the La2Cu7Ga3 (10-2) surface in P2/m, No. 10 was studied in r2SCAN, where its surface formation energy equals 1.26 J/m2.
α-Zr5Si4 was studied in r2SCAN, where its shear modulus equals 89 GPa and its E equals 220 GPa.
Within PBEsol, Cs2SiAs2 in Ibam, No. 72 (temperature: 300) is found to have a lattice thermal conductivity κ_l parallel to c at T = 300 K from Boltzmann transport calculations with the PBEsol functional of 1.85 W/(m K).
Within r2SCAN, hexagonal tantalum disilicide is found to have a ξ_clean (r²SCAN) of 1843 nm, a clean-limit London penetration depth (r2SCAN) of 63 nm, a λ⟨ω²⟩ (r2SCAN) of 323 meV² and a logarithmic average phonon frequency ω_log of 23.5 meV.
Within r2SCAN, Co2Ge3O8 in Pmn21, No. 31 is found to have a lowest optical phonon frequency at Γ of 65 cm^-1.
Tb2Cr2C3 in C2/m, No. 12 was studied in r2SCAN, where its ΔH_f equals -0.35 eV per atom.
Within r2SCAN+U, Ti2O3 (titanium sesquioxide) in C2/c, No. 15 is found to have a bulk elastic modulus of 180 GPa. In experiments on Ti2O3 (R-3c), the bulk modulus is 208 GPa.
Within r2SCAN, Na2InAlS4 in I-4, No. 82 is found to have a ρ_calc of 2.69 g/cm^3, an energy above the lowest-energy combination of other phases of 19 meV/atom and a cohesive energy per atom of 3.74 eV per atom.
the Hf6C5 (131) surface in C2/m, No. 12 was studied in r2SCAN, where its WF equals 3.54 eV.
TiTa2Nb2 in R-3m, No. 166 was studied in r2SCAN, where its calculated bandgap energy equals 0.00 eV.
BaSe3 (barium triselenide) in P-421m, No. 113 (temperature: 300) was studied in Boltzmann equation in the hybrid HSE06, where its HSE06-BTE ⟨κ_l⟩ at 300 K equals 0.87 W/(m K), its κ_L along the lowest-κ direction at 300 K (HSE06, BTE) equals 0.80 W/(m K), its ratio of maximum to minimum directional lattice thermal conductivity at 300 K from the Boltzmann transport equation with HSE06 equals 1.13, its mean relative phonon linewidth at 300 K (BTE, HSE06) equals 3.67 % and its HSE06 BTE fraction of phonon thermal conductivity arising from intermode tunneling at 300 K equals 10.72 %. Experimentally, it has a thermal conductivity of 1.07 W/(m K) (polycrystal, 295 K, total thermal conductivity of a semiconductor).
alpha-BiBO was studied in HSEsol, where its calculated bandgap energy equals 5.34 eV. Experimentally, BiB3O6 (C2) has a band gap of 4.55 eV (single crystal).
Within HSEsol, Cs2ZnTiS4 in Fddd, No. 70 (remark: without LO-TO splitting) is found to have a highest Γ-point phonon frequency of 473 cm^-1.
ZnSb2 in I4122 was studied in r2SCAN+rVV10, where its magnetization M equals 0.00 Bohr magnetons per atom.
Ac4BiTe3 in I4/mmm was studied in r2SCAN, where its calculated bandgap energy equals 0.00 eV.
the Ge2AsTe6 (30-1) surface in C2/c, No. 15 was studied in r2SCAN+rVV10, where its surface formation energy equals 0.34 J/m2.